formula	symmetry	case	theory	remark	result	measured
SnGeSe4	-	neutral Ge vacancy in a sheet, 36-atom cell, from the pure elements	PET-MAD-S 1.6 (machine-learned potential)	-	defect formation energy 1.67 eV	-
triclinic Y2ScAl5N8	P1	-	MACE-MPA-0 (machine-learned potential)	-	volume 11.6 Å³/atom	-
(11-20) trigonal TiGeCSi surface	P3m1	3.6 Å film	PBE	-	calculated smallest direct gap 0.245 eV	-
(11-20) rhombohedral ordered AlP0.5As0.5 surface	R3m	11.8 Å film	PBE0@PBE	-	calculated band gap 2.39 eV	-
orthorhombic CoNiGeSi	Pmn21	neutral silicon on the germanium site, 32-atom cell	PBE	-	density of states within about 0.4 eV of the Fermi level 0.373 states/eV per atom	-
rhombohedral ordered Hf0.5Zr0.5C	R-3m	neutral hafnium on the zirconium site, 28-atom cell	PBE	-	mean outward shift of the defect site's first shell of neighbours -0.013 Å; largest shift of a host atom 0.013 Å	-
(11-20) rhombohedral MgO2 surface	R-3m	7.9 Å film	MACE-MPA-0 (machine-learned potential)	-	surface energy 1.33 J/m2	-
zinc blende Si0.5Ge0.5	F-43m	antimony dopant on a germanium site, 1 in 16	revPBE	doubtful: it includes the strain energy of another functional's geometry	substitution energy 1.09 eV	-
(111) cubic Ru surface	Fm-3m	11.0 Å film	PBE	-	surface energy 2.34 J/m2	-
rhombohedral CrBO3	R-3c	phosphorus dopant on an oxygen site, 1 in 24	r2SCAN	-	net spin moment of the cell 23 μB; largest spin moment on one atom 2.921 μB	-
β-InSe	-	two-dimensional structure, 2 layers	HSE06@PBE	-	calculated band gap 1.72 eV	bulk InSe (P63/mmc): band gap = 1.34 eV (single crystal, 17 K, optical absorption edge)
SnGe2Te3	Cm	(010) surface, 8.5 Å film	HSE03	-	calculated smallest direct gap 0.830 eV	-
MgCdCl4	P2/c	-	MACE-MPA-0+D3(BJ) (machine-learned potential)	-	bulk modulus 27 GPa	-
NiAgAl2	R-3m	-	WC	-	bulk modulus 129 GPa	-
(110) B1 LiCl surface	-	9.0 Å film	HSE06@PBE	-	calculated smallest direct gap 6.272 eV	bulk LiCl (rock salt, Fm-3m): band gap = 9.4 eV (mostly low-temperature values)
monoclinic TiVSi4	P2/c	-	LDA	-	lattice constant a 5.792 Å; lattice constant b 4.630 Å; lattice constant c 5.773 Å	-
alpha-B2O3	-	neutral interstitial boron, 45-atom cell	TPSS	-	calculated widest gap near the Fermi level 1.792 eV; calculated gap between filled and empty levels 1.272 eV	undoped B2O3 (α, hexagonal, P3121): band gap = 9.0 eV
TaRuCo2	P4/mmm	neutral Ru-on-Ta antisite, 32-atom cell	r2SCAN	-	mean outward shift of the defect site's first shell of neighbours -0.057 Å; largest shift of a host atom 0.061 Å	-
rhombohedral MoS2	-	two-dimensional structure, 3 layers	PBE+D3(BJ)	-	hole mass (harmonic mean over directions) 0.761 m_e	-
trigonal ZrV2CN2	P3m1	sulfur dopant on a nitrogen site (next to 3 V and 3 Zr), 12.5% S	PBEsol	-	density of states within about 0.4 eV of the Fermi level 0.486 states/eV per atom	-
orthorhombic ordered Ta0.25Nb0.75O2	Cmmm	nitrogen dopant on an oxygen site (site 2 of 3), 1 in 16	PBEsol	-	density of states within about 0.4 eV of the Fermi level 0.454 states/eV per atom	-
Zn7Hg2S3Te6	Cm	-	PBE	-	energy of mixing from Hg3STe2 and Zn3STe2 in the P3m1 structure 7.673 meV/atom	-
(010) orthorhombic BiSeCl surface	Pnma	4.2 Å film	PBE	-	electron affinity 3.52 eV	-
CaH2O2	P-3m1	sheet, 1 layer	optB86b-vdW	-	electron affinity 1.61 eV	-
trigonal ordered CdSe0.5Te0.5	P3m1	-	PBE	-	lattice constant a 4.530 Å; lattice constant c 7.413 Å	-
half-Heusler TiCoAs	-	neutral arsenic vacancy, 24-atom cell, from the pure elements	PW91	-	defect formation energy 5.22 eV	-
rhombohedral Zn2PI	R3m	two-dimensional structure, 2 layers	SevenNet-0+D3(BJ) (machine-learned potential)	-	cleavage energy 0.30 J/m2	-
open-framework Si (Si24)	Cmcm	substitutional antimony atom (site 1 of 3), 1 in 36	GFN1-xTB (tight binding)	-	calculated widest gap near the Fermi level 0.410 eV; calculated gap between filled and empty levels 0.000 eV	undoped Si (Cmcm): band gap = 1.29 eV (powder, optical absorption edge)
(10-10) trigonal V2C surface	P-3m1	12.4 Å film	PBEsol	-	surface energy 3.62 J/m2	-
(110) orthorhombic Fe2PtPd surface	Pmmm	6.5 Å film	PBE	doubtful	spin polarisation near the Fermi level -65.02 %	-
(110) tetragonal BaWO4 surface	I41/amd	11.3 Å film	PBEsol	-	surface energy 0.39 J/m2	-
cubic AuSb2	Pa-3	arsenic dopant on an antimony site, 1 in 16	r2SCAN	-	density of states within about 0.4 eV of the Fermi level 0.392 states/eV per atom	-